Experiment gives GaP (P63mc) a band gap of 2.19 eV (nanostructure, film, 10 K, photoluminescence excitation). HSE predicts that wurtzite GaP in P6₃mc, #186 (-0.75% biaxial strain in the (10-10) plane) has a calculated energy band gap of 2.1 eV.